DFT results

Q: What does r²SCAN give for Ga3AlAs2Sb2 (Pmm2) (-0.8% biaxial strain in the (100) plane)?
A: The theoretical minimum vertical band gap is 0.512 eV.

Task: estimate the LDA result for AuSCl (P1̄, #2).
Answer: theoretical minimum vertical band gap 0.657 eV

Q: What does RS-DDH give for ScInAlN₃ (P3m1, #156) ((0001) biaxial strain, ε = +1%)?
A: The theoretical minimum vertical band gap is 3.299 eV.

Task: estimate the HSE06 result for ScAl₄Sb₅ (I4̄, #82).
Answer: theoretical minimum vertical band gap 2.094 eV

Task: estimate the GW (G0W0 from HSE06) result for NaAgCdGeSe₄ (I4̄, #82) (+0.5% [100] uniaxial strain).
Answer: theoretical minimum vertical band gap 2.222 eV

Task: estimate the MS-PBEl result for CdZn3Se4 (P-4m2) (-1.5% biaxial strain in the (110) plane).
Answer: theoretical minimum vertical band gap 1.314 eV
Experiment gives CdZn3Se4 (alloy, F-43m) a band gap of 2.46 eV (film, 15 K, photoluminescence).

Q: What does HSE06 give for Cs₃Bi₃Te₂SSe₃ (Cm, #8)?
A: The theoretical minimum vertical band gap is 1.650 eV.

Task: estimate the HSE06 result for Cu₂CdGeS₄ (copper cadmium germanium sulfide) (I4̄2m, #121).
Answer: theoretical minimum vertical band gap 1.646 eV
Experimentally, Cu2CdGeS4 (orthorhombic wurtzite-like, Pmn21) has a band gap of 2.05 eV (quoted from earlier experiment).

Q: What does HSE06 give for SnNbAsO₆ (P312, #149)?
A: The theoretical minimum vertical band gap is 2.623 eV and the reciprocal of the direction-averaged inverse hole effective mass is 1.515 mₑ.

Q: What does MVS give for Ga2AlTe3 (C2/m) (-1.2% uniaxial strain along [010])?
A: The theoretical minimum vertical band gap is 2.215 eV.

Q: What does RS-DDH give for ordered In₀.₅Ga₀.₅Se (P3m1, #156) (sheared by +1.5% between the [112̄0] and [0001] axes)?
A: The theoretical minimum vertical band gap is 1.412 eV.

Q: What does DSH give for BeZn₃Se₃Te (R3m, #160)?
A: The theoretical minimum vertical band gap is 2.306 eV.

Task: estimate the WC result for Mg₂CdZnTe₄ (P4̄m2, #115).
Answer: theoretical minimum vertical band gap 1.535 eV

Q: What does r²SCAN give for Pb₂Sb₂O₄BrCl (Amm2, #38) (+1.6% [001] uniaxial strain)?
A: The theoretical minimum vertical band gap is 2.433 eV.

Task: estimate the GGA-PBEsol result for GeO₂ (germanium(IV) oxide) (P1, #1).
Answer: theoretical minimum vertical band gap 3.732 eV
Measurements on GeO2 (rutile, P42/mnm) find a band gap of 4.68 eV (10 K, optical absorption).

Task: estimate the WC result for ordered Cd₀.₂₅Zn₀.₇₅S (Amm2, #38) (fixed MgZn₃S₄ cell).
Answer: theoretical minimum vertical band gap 1.633 eV
In experiments on Cd0.25Zn0.75S (alloy, P63mc), the band gap is 3.2 eV (film, optical absorption).

Q: What does HISS+SOC give for Pb₂Ge₂S₃Se (R3̄m, #166) (fixed Pb₂Sn₂S₃Se cell)?
A: The theoretical minimum vertical band gap is 0.774 eV.

Task: estimate the GGA-PBEsol result for CdSnS₂ (R3̄m, #166) (fixed PbSnS₂ cell).
Answer: theoretical minimum vertical band gap 0.448 eV

Task: estimate the HSEsol result for SrSO4 (I41/amd).
Answer: theoretical minimum vertical band gap 7.543 eV

Q: What does HSEsol+SOC give for Cs₂GeP₂ (Ibam, #72) ((100) biaxial strain, ε = -2.4%)?
A: The theoretical minimum vertical band gap is 2.342 eV, the E_strained − E_unstrained is 7.292 meV/atom and the ⟨σ_∥⟩ (tension positive) is -1.499 GPa.

Task: estimate the HSE06+D3 result for Al₂S₂ClBr (Cm, #8) ((010)-plane biaxial strain: +2.4%, cell clamped out of plane).
Answer: theoretical minimum vertical band gap 4.450 eV, E_strained − E_unstrained 1.279 meV/atom and ⟨σ_∥⟩ (tension positive) 0.331 GPa

Task: estimate the HSE06 result for La3YSc4S12 (Pm).
Answer: theoretical minimum vertical band gap 2.798 eV

Q: What does r2SCANh give for Cu₂ZnTiS₂Se₂ (Fmm2, #42)?
A: The theoretical minimum vertical band gap is 1.464 eV.

Task: estimate the evGW@r2SCAN result for MgSc₂GeO₆ (R3̄, #148) (fixed MgY₂GeO₆ cell).
Answer: theoretical minimum vertical band gap 7.311 eV

Task: estimate the DD-r2SCANH result for Ba₂SrCaSe₄ (P2/m, #10) (fixed Ba₂SrCaTe₄ cell).
Answer: theoretical minimum vertical band gap 3.841 eV

Task: estimate the HISS result for Ba₃Zn₂As₄ (C2/m, #12) (fixed Ba₃Zn₂P₄ cell) (remark: doubtful).
Answer: theoretical minimum vertical band gap 0.338 eV

Task: estimate the DD-r2SCANH result for CsAuSe₃ (C2/c, #15) (sheared by +1.2% between the [001] and [010] axes).
Answer: theoretical minimum vertical band gap 2.000 eV

Q: What does r2SCAN-L give for Mg₂CdZnO₄ (Cm, #8)?
A: The theoretical minimum vertical band gap is 1.629 eV.

Task: estimate the SCAN0 result for RbLiSO₄ (lithium rubidium sulphate) (F4̄3m, #216) (fixed CsLiSO₄ cell).
Answer: theoretical minimum vertical band gap 7.666 eV

Q: What does HISS+SOC give for MgNa₂SnTe₄ (I4̄, #82) (fixed MgAg₂SnTe₄ cell)?
A: The theoretical minimum vertical band gap is 2.609 eV.

Task: estimate the HSE06 result for ordered In₀.₂₅Al₀.₇₅Sb (I4̄2m, #121) ((100)-plane biaxial strain: +2%, cell clamped out of plane).
Answer: theoretical minimum vertical band gap 1.308 eV

Q: What does GGA-PBEsol give for CdZn₃S₃Te (Cm, #8) (+3% [100] uniaxial strain) (remark: doubtful: the gap is so narrow that the bands may be crossed or inverted)?
A: The theoretical minimum vertical band gap is 0.121 eV.